Calculated properties

DFT-r2SCAN predicts that LaCoAl (C2/m) has a lattice constant a of 11.39 Å, a lattice constant b of 4.482 Å, a lattice constant c of 4.939 Å, a density of 6.167 g/cm³, a mean distance to the nearest neighbour of 2.488 Å and a β of the conventional cell of 106.1 °. HISS gives Zr-site Nb (8-fold site) in hexagonal Zr$_5$Pt$_3$ (P6$_3$/mcm, No. 193) (sublattice concentration 1/20) a density of states within about 0.4 eV of the Fermi level of 0.512 states/eV per atom. DFT-r2SCAN gives a neutral Rh-on-Mg antisite defect in tetragonal MgTa$_4$Rh$_5$ (P4/mmm, No. 123) (cell size N$_{atoms}$ = 40) a density of states within about 0.4 eV of the Fermi level of 0.829 states/eV per atom. DFT-HSE06 predicts that a neutral missing Ba atom (11-fold site) in trigonal Ba$_6$RhSb$_2$ (P31m, No. 157) (vs. pure elements, 27 atoms/cell) (remark: doubtful: it includes the strain energy of another functional's geometry) has a formation energy of -0.2 eV. DFT-HSE06 gives a neutral B interstitial in ScPt6Al (P4/mmm) (32-atom cell, from the pure elements) (remark: doubtful: it includes the strain energy of another functional's geometry) a formation energy of -0.7 eV. DFT-PBEsol gives Zr-site Ti (site 4 of 4) in trigonal Zr$_5$Te$_6$ (P$\bar{3}$m1, No. 164) (sublattice concentration 1/15) a density of states within about 0.4 eV of the Fermi level of 0.606 states/eV per atom. DFT-HSE06 predicts that Au-site Ag in tetragonal AuTlS$_2$ (P4/mbm, No. 127) (sublattice concentration 1/8) (remark: doubtful: it includes the strain energy of another functional's geometry) has a substitution energy of 0.8 eV. TM gives a neutral Ge-on-Mg antisite defect (next to 8 Au and 6 Mg) in tetragonal Mg$_4$Au$_3$Ge (P4/mmm, No. 123) (cell size N$_{atoms}$ = 32) (remark: doubtful) a density of states within about 0.4 eV of the Fermi level of 0.283 states/eV per atom. DFT-PBEsol gives a (110) film of CrMnAl2 (about 10 Å thick, with In for the outermost Al) a magnetic moment of 0.0 μB/atom. MACE-MPA-0 (machine-learned potential) gives As-site S (site 4 of 4) in monoclinic ordered In$_{0.75}$Ga$_{0.25}$As (Pm, No. 6) (sublattice concentration 1/16) a substitution energy of -0.3 eV. DFT (LDA) gives BiSeI (Pnma) a calculated widest gap near the Fermi level of 1.360 eV and a calculated gap between filled and empty levels of 1.360 eV. In experiments on BiSeI (Pnma), the band gap is 1.3 eV (experimental value quoted from Springer Materials). optB86b-vdW predicts that NiAs-type aluminum phosphide has a density of states within about 0.4 eV of the Fermi level of 0.185 states/eV per atom.